{"formula": "PbTe", "sg": "#225", "xc": "r2SCAN+rVV10", "shear modulus (Hill average) [GPa]": 27.48, "Young's modulus (Hill average) [GPa]": 68.44, "Poisson's ratio (Hill average)": 0.245, "longitudinal speed of sound in a polycrystal [km/s]": 3.163, "transverse speed of sound in a polycrystal [km/s]": 1.838, "measured": "shear modulus 23.1 GPa, Young's modulus 58 GPa, Poisson's ratio 0.26, longitudinal speed of sound 2900 m/s, or 2.9 km/s (NaCl type), transverse speed of sound 1600 m/s (NaCl type)"}
{"formula": "WZrNbN3", "sg": "#107", "xc": "MACE-MPA-0 (machine-learned potential)", "shear modulus (Hill average) [GPa]": 106.5, "Young's modulus (Hill average) [GPa]": 289.0, "elastic constant C11 [GPa]": 513.6, "elastic constant C12 [GPa]": 324.2, "elastic constant C13 [GPa]": 224.9, "elastic constant C33 [GPa]": 466.4}
{"formula": "Ca2KCsSb2", "sg": "#47", "xc": "PET-MAD-S 1.6 (machine-learned potential)", "shear modulus (Hill average) [GPa]": 9.82, "Young's modulus (Hill average) [GPa]": 25.38}
{"formula": "PdNiGeSi", "sg": "Pm", "xc": "SevenNet-0 (machine-learned potential)", "shear modulus (Hill average) [GPa]": 29.22, "Young's modulus (Hill average) [GPa]": 81.97}